DFT results

With MACE-MPA-0+D3(BJ) (machine-learned potential), we obtain for ordered Sn₀.₇₅Si₀.₂₅Se₂ (P3̄m1) a V/N of 24.6 Å³ per atom. With RPBE, we obtain for MgO (Fm-3m) (-1.2% biaxial strain in the (111) plane) a V/N of 9.9 Å³ per atom. Measurements on unstrained MgO (Fm-3m) find a volume of 9.34 Å³/atom (diffraction). With SCAN, we obtain for cubic CsGeBr₃ (Pm3̄m) a V/N of 34.0 Å³ per atom. With PBE+D3(BJ), we obtain for ordered In₀.₇₅Ga₀.₂₅Se₀.₅S₀.₅ (P3m1) a V/N of 26.6 Å³ per atom. Calculations on Pb₃Ge₃WO₁₂ (R3) (+2% (0001) biaxial strain) with PET-OMat-S (machine-learned potential) yield a V/N of 18.6 Å³ per atom. With MS2, we obtain for AuAg2Bi2 (Cmce) a V/N of 22.6 Å³ per atom. Calculations on B2 TiPt with WC yield a V/N of 15.5 Å³ per atom. Experimentally, it has a volume of 16.26 Å³/atom (diffraction). Calculations on ordered Sr₀.₅Ca₀.₅TiO₃ (I4̄2m) with DFT-PBEsol yield a V/N of 11.4 Å³ per atom. With DFT-PBE, we obtain for SnF₂ (P4₂/mnm) (remark: doubtful) a V/N of 19.8 Å³ per atom. Measurements on SnF2 (P212121) find a volume of 18.11 Å³/atom (diffraction). Calculations on AuAlMn2O6 (Pmm2) (at 5 GPa) with DFT-PBE (remark: doubtful: it relaxed to a cell whose proportions differ from the given one's by over 8%) yield a V/N of 10.8 Å³ per atom. With DFT-PBEsol, we obtain for Y₂CaSe₄ (Fd3̄m) a V/N of 29.8 Å³ per atom. Calculations on GaAl₂PAs₂ (Cm) with GFN1-xTB (tight binding) yield a V/N of 22.1 Å³ per atom. Calculations on NbMo₃C₂N₂ (Pm) (-1.6% (010) biaxial strain) with DFT (LDA) yield a V/N of 9.9 Å³ per atom. With CHGNet 0.3.0 (machine-learned potential), we obtain for V₂GaN (P6₃/mmc) (uniaxial [0001] strain of -1%) a V/N of 11.7 Å³ per atom. With DFT-PBE, we obtain for Ru₃Co₂Al₅ (C2/m) a V/N of 12.8 Å³ per atom. With MACE-MPA-0 (machine-learned potential), we obtain for ordered HgS₀.₅Te₀.₅ (P4/mmm) a V/N of 25.7 Å³ per atom. With DFT-PBEsol, we obtain for PtNi₃GeSi₃ (Pm) (pressure: 8 GPa) a V/N of 12.4 Å³ per atom. Calculations on Ba2BiSbS6 (C2/m) (+1.5% uniaxial strain along [100]) with DFT-PBE yield a V/N of 27.8 Å³ per atom. With PET-MAD-S 1.6 (machine-learned potential), we obtain for ordered Ti₀.₅Hf₀.₅Si (Pmmm) a V/N of 16.0 Å³ per atom. With DFT-PBEsol, we obtain for GaAl₂Sb₃ (I4̄m2) a V/N of 29.1 Å³ per atom. Calculations on TiNbN2 (C2/m) (-1.6% uniaxial strain along [100]) with DFT (LDA) yield a V/N of 9.7 Å³ per atom. With LAK, we obtain for LuGaO₃ (P6₃/mmc) a V/N of 12.3 Å³ per atom. Calculations on CsKSn2I6 (P4/mmm) with SevenNet-l3i5 (machine-learned potential) yield a V/N of 49.2 Å³ per atom. Calculations on α-Bi₂Se₃ with PBE+D3(BJ) yield a V/N of 28.2 Å³ per atom. In the lab, Bi2Se3 (R-3m) shows a volume of 28.38 Å³/atom (diffraction).